Simulation summary

## CoNiAl6 (P-6m2)
SCAN results
DOS within ~0.2 eV of E_F: 0.318 states/eV per atom

## Zn5Se4Te (R3m)
DFT-r2SCAN results
direction-averaged hole mass m_h (harmonic mean): 0.313 m_e

## PbH2S2 (P-3m1)
vdW-DF results
elastic constant C33: 17.01 GPa
elastic constant C44: 9.11 GPa
Poisson's ratio (Hill): 0.328

## Cu6Ni (C2/m), +1.5% uniaxial strain along [010], other dimensions held
DFT-HSE06 results
DOS within ~0.2 eV of E_F: 0.269 states/eV per atom
E_strained − E_unstrained: 1.477 meV per atom
applied uniaxial stress (σ > 0 for tension): 2.840 GPa

## FeB2 (P6/mmm), on the lattice of TaB2
PET-OMat-S (machine-learned potential) results
bulk modulus K: 106 GPa

## AgYBaSe3 (Cmcm)
DFT-r2SCAN results
longest Ag bond length in the first coordination shell: 2.645 angstrom

## Al2Ga3Zr3 (Pmmm), +0.75% biaxial strain in the (100) plane
DFT-r2SCAN results
DOS within ~0.2 eV of E_F: 0.458 states/eV per atom
E_strained − E_unstrained: 1.181 meV per atom
mean in-plane normal stress in the tension-positive convention: 1.320 GPa

## Sr4PBr5 (C2/m)
DFT-r2SCAN results
electron effective mass m*: 0.53 m_e

## MoMnIr6 (P-6m2)
DFT-r2SCAN results
remark: not the ground state
total magnetic moment per atom: 0.36 μ_B/atom

## BaZnSb2 (P4/nmm)
r2SCAN+rVV10 results
DOS within ~0.2 eV of E_F: 0.129 states/eV per atom

## C2H6N4Se2 (P21/c), +1.5% biaxial strain in the (001) plane, other dimensions held
DD-RSH-CAM results
calculated band-gap energy: 3.10 eV

## Cu4Cl2IBr (I-4)
PET-OMAD-S+D3(BJ) (machine-learned potential) results
bulk modulus K: 63 GPa

## ZrHfBa2F12 (C222), +1.5% biaxial strain in the (100) plane, other dimensions held
DFT-PBEsol results
calculated minimum direct band gap: 6.497 eV

## Au2U (Cmmm), +3% biaxial strain in the (001) plane, other dimensions held
r2SCAN-L results
remark: doubtful: the cells may be in different spin or electronic states, so their differences needn't come from the stated change
DOS within ~0.4 eV of E_F: 1.290 states/eV per atom
highest spin magnetic moment among all atomic sites: 2.914 μB
expt.: unstrained Au2U (P6/mmm): ordered moment = 1 μB (for U, 2 K, magnetometry and neutron diffraction)

## KCuSe (P4/nmm)
DFT-r2SCAN results
ρ_calc: 4.401 g cm⁻³
average nearest-neighbor distance: 2.783 angstrom
unit-cell edge length a: 4.297 angstrom
lattice parameter c: 7.422 angstrom
average Cu-site bond length (4 nearest neighbors): 2.558 angstrom

## TaCrSr2O6 (P4/mbm)
PBEsol+SOC results
remark: not the ground state
total magnetic moment per atom: 0.29 μ_B/atom

## W2NbTaSi4C8 (Cm)
MGGAC results
DOS within ~0.4 eV of E_F: 0.304 states/eV per atom

## C8H18N2Te4 (C2/m)
r2SCAN+D3(BJ) results
remark: doubtful
b: 7.479 angstrom

## PtRh6Co (P4/mmm)
DFT-PBEsol results
unit-cell edge length a: 5.334 angstrom
lattice parameter c: 3.761 angstrom
ρ_calc: 13.52 g cm⁻³
average nearest-neighbor distance: 2.635 angstrom

## Al2Mn (P4/mmm)
DFT-PBEsol results
E_form: -0.18 eV atom⁻¹

## TaNb2Si3Ge3 (C2)
DFT-PBEsol results
E_form: -0.50 eV atom⁻¹

## fergusonite YNbO4 (C2/c)
DFT-r2SCAN results
bulk modulus K: 151 GPa

## BiOBr, 2D sheet, on the lattice of BiOCl
HSE06@PBE results
IP: 7.84 eV

## Mn3Ge (P6_3/mmc), +2.4% uniaxial strain along [1-100]
EV93 results
total magnetic moment per atom: 1.23 μ_B/atom
expt.: unstrained Mn3Ge (D0_22, I4/mmm): saturation moment per atom = 0.23 μB (298 K, composition Mn3.4Ge)

## InCr2Hf (P4/mmm)
DFT-PBEsol results
remark: not the ground state; without LO-TO splitting
highest Γ-point phonon frequency: 256 cm^-1

## MnB4 (Immm), +2.4% biaxial strain in the (100) plane
DFT (LDA) results
total magnetic moment per atom: 0.08 μ_B/atom

## Mg8SeTe7 (Pmm2), +1.5% uniaxial strain along [010]
DFT-HSE06 results
longest Se bond length in the first coordination shell: 2.653 angstrom
avg. transverse strain ε_T: -0.508 %

## Sn2Sr3GeF18 (R32)
DFT-r2SCAN results
unit-cell edge length a: 9.291 angstrom
lattice parameter c: 15.64 angstrom
ρ_calc: 3.899 g cm⁻³
average nearest-neighbor distance: 1.982 angstrom

## In3Al2PSb4 (Cm), +1.5% shear strain between [010] and [001]
DD-RSH-CAM results
calculated band-gap energy: 0.78 eV

## Sr2SiS4 (P2_1/m)
DFT-HSE06 results
unit-cell edge length a: 6.614 angstrom
b: 6.656 angstrom
lattice parameter c: 8.264 angstrom
ρ_calc: 3.185 g cm⁻³
average nearest-neighbor distance: 2.366 angstrom
β (conventional cell): 108.1 deg
expt.: density = 3.23 g/cm³ (monoclinic, X-ray density)

## anti-ThCr2Si2-type BiLa2O2
DFT-PBEsol results
E_form: -2.76 eV atom⁻¹

## C6H12S2 (P-1)
optB88-vdW results
calculated minimum direct band gap: 2.280 eV